Computed values

Within rev-vdW-DF2, FeNdO3 in Pnma is found to have a volume per atom of 11.9 Å^3/atom. When it is measured, the volume is 11.82 Å³/atom (293 K, diffraction).

o-C3Fe7 in Pnma was studied in PBE+D3, where its bulk modulus B equals 263 GPa. Experimentally, C3Fe7 (hexagonal, ferromagnetic, P63mc) has a bulk modulus of 186 GPa (300 K, powder XRD in diamond-anvil cell).

Within r²SCAN, Nd3Te4 in I-43d is found to have a volume per atom of 31.2 Å^3/atom. Experiment gives Nd3Te4 (I-43d) a volume of 29.95 Å³/atom (diffraction).

Within LAK, Ba2NiWO6 in Fm-3m is found to have a spin moment per Ni atom of 1.72 μB. Experiment gives it an ordered moment of 2.3 μB (perovskite, for Ni, neutron diffraction).

orthorhombic FeLuO3 in Pnma was studied in LAK, where its lattice parameter a equals 5.600 angstrom, its unit-cell edge length b equals 7.636 angstrom and its lattice parameter c equals 5.241 angstrom. Measurements on it find a = 5.215, b = 5.554, c = 7.564 Å (orthorhombic perovskite, Pbnm setting, powder XRD, on the paper's own axes).

diamond-cubic Ge in Fd-3m was studied in MS2, where its TO phonon wavenumber at the Brillouin zone centre equals 297 1/cm and its longitudinal optical phonon frequency at the Γ point equals 297 1/cm. Experiment gives it a zone-centre TO phonon of 301 cm⁻¹ (300 K) and a zone-centre LO phonon of 302.6 cm⁻¹.

Within RPBE, cotunnite-type CaH2 in Pnma is found to have a volume per atom of 12.4 Å^3/atom. When it is measured, the volume is 12.23 Å³/atom (293 K, diffraction).

spinel Fe2O4Zn (at the r2SCAN+U geometry) was studied in r2SCAN+U with independent particles and HSE06's gap, where absorption reaches 1 per μm, where its computed Eg (optical) equals 3.08 eV. Experimentally, it has a band gap of 1.92 eV (spinel).

Within r²SCAN, LuNi in Pnma is found to have a volume per atom of 18.4 Å^3/atom.

wittichenite BiCu3S3 (structure relaxed at the r²SCAN level) was studied in DD-RSH-CAM with spin-orbit coupling, where its computed minimum direct band gap equals 1.78 eV. Experiment gives BiCu3S3 (P212121) a smallest direct gap of 1.18 eV (film, 80 K, optical absorption onset).

Ba2BiInS5 in Cmc2_1 (using the r2SCAN-rVV10 relaxed structure) was studied in PBEsol-1/2, where its computed minimum direct band gap equals 2.73 eV.

Within r2SCAN+D3, Cs2KMnF6 in Fm-3m is found to have a volume per atom of 18.2 Å^3/atom.

Within RPBE, zincite (OZn) (remark: of the electrons alone, at long wavelengths) is found to have an index of refraction of 2.26 and an optical birefringence of 0.0165. In experiments on OZn (P63mc), the refractive index is 2.029 (wurtzite, one of two listed values) and the size of the birefringence is 0.016 (zincite, at 589 nm, natural crystal, 99.63% OZn).

BaCuFS in P4/nmm was studied in optB86b-vdW, where its volume per atom equals 18.7 Å^3/atom.

Within G₀W₀@r2SCAN, plus r2SCAN's shift by spin-orbit coupling, LiPZn in F-43m (structure relaxed at the r²SCAN level) is found to have a computed minimum direct band gap of 2.63 eV.

Within BLYP, RTA (AsO5RbTi) is found to have a volume per atom of 16.0 Å^3/atom. Experimentally, it has a volume of 14.89 Å³/atom (295 K, diffraction).

Within SCAN, AgI3O9Pd in P-1 is found to have a volume per atom of 15.5 Å^3/atom. Measurements on it find a volume of 15.61 Å³/atom (173 K, diffraction).

Within RPBE, defect chalcopyrite ZnGa2S4 in I-4 is found to have a computed minimum direct band gap of 2.20 eV.

Within RPA, SSiZr in P4/nmm (structure relaxed at the r²SCAN level) is found to have a bulk modulus B of 141 GPa. When SSiZr (P4/nmm) is measured, the bulk modulus is 141 GPa (tetragonal PbFCl-type, high-pressure synchrotron XRD).

Within r2SCAN+rVV10, Ba2O8V2Zn in P2_1/c is found to have a lattice parameter a of 7.867 angstrom, a unit-cell edge length b of 16.093 angstrom, a lattice parameter c of 6.131 angstrom and a lattice parameter β of 90.46 degrees.

Within MACE-MPA-0 (a learned potential that was trained on PBE), at its own relaxed structure and not DFT's, B2 AlCo is found to have a volume per atom of 11.6 Å^3/atom.

AgAsSe2 in R-3m was studied in RPBE, where its lattice parameter a equals 3.953 angstrom and its lattice parameter c equals 20.108 angstrom. As measured, AgAsSe2 (R-3m) has a = 3.915, c = 20.376 Å (diffraction).

Cu2Se4SnZn in I-42m was studied in RPBE, where its lattice parameter a equals 5.838 angstrom and its lattice parameter c equals 11.675 angstrom. When it is measured, a = 5.681, c = 11.34 Å (stannite, 300 K).

Within r2SCAN0, cubic BH4Rb in F-43m is found to have a bulk modulus B of 14 GPa. As measured, BH4Rb (Fm-3m) has a bulk modulus of 14.5 GPa.

mixed-valence perovskite AuBr3Cs was studied in vdW-DF2, where its formation energy per atom equals -0.99 eV atom⁻¹.

cubic Hf3N4 in I-43d was studied in vdW-DF3-opt2, where its isotropic shear modulus equals 145 GPa, its E (polycrystalline average) equals 364 GPa, its effective isotropic Poisson ratio equals 0.258, its stiffness matrix element C11 equals 458 GPa, its stiffness matrix element C12 equals 147 GPa and its stiffness matrix element C13 equals 147 GPa.

Within optB88-vdW, C6Cr23 in Fm-3m is found to have a magnetic moment per atom of 0.00 Bohr magnetons per atom.

1T-TiSe2 in P-3m1 was studied in optB86b-vdW, where its bulk modulus B equals 38 GPa.

ErBiW2O9 in Pnma was studied in r2SCAN+D3 (remark: 4f levels left out), where its computed Eg equals 3.23 eV.

Within r2SCAN0, C15 ZrMo2 in Fd-3m is found to have a volume per atom of 18.0 Å^3/atom. In experiments on it, the volume is 18.36 Å³/atom (diffraction).

Within vdW-DF-cx, C14 Al2Zr is found to have a formation energy per atom of -0.55 eV atom⁻¹. Experiment gives it a formation enthalpy of -168.9 kJ/mol (C14 Laves, MgZn2 type (hP12), 298 K, solution calorimetry in liquid Al).

CsCl-type GaRu was studied in HSE06+D3, where its volume per atom equals 12.9 Å^3/atom. Measurements on it find a volume of 13.64 Å³/atom (diffraction).